| Formula | Symmetry | Case | experiment | Theory | Remark | Highest-frequency Γ mode without LO–TO splitting [cm-1] |
|---|---|---|---|---|---|---|
| WC-type MoP | - | - | highest zone-centre phonon 409 cm⁻¹ (single crystal, Raman at room temperature) | PET-OMAD-S (machine-learned potential) | without LO-TO splitting | 401 |
| tetragonal Ta8Al | I4/mmm | (001) plane strained biaxially by -1% | - | DFT-PBEsol | without LO-TO splitting | 313 |
| tetragonal LaMg6In2 | P4/mmm | lattice fixed to that of SrMg6In2 | - | DFT-PBEsol | without LO-TO splitting | 242 |
| trigonal Li2BaSrAs2 | P-3m1 | - | - | SevenNet-l3i5 (machine-learned potential) | without LO-TO splitting | 332 |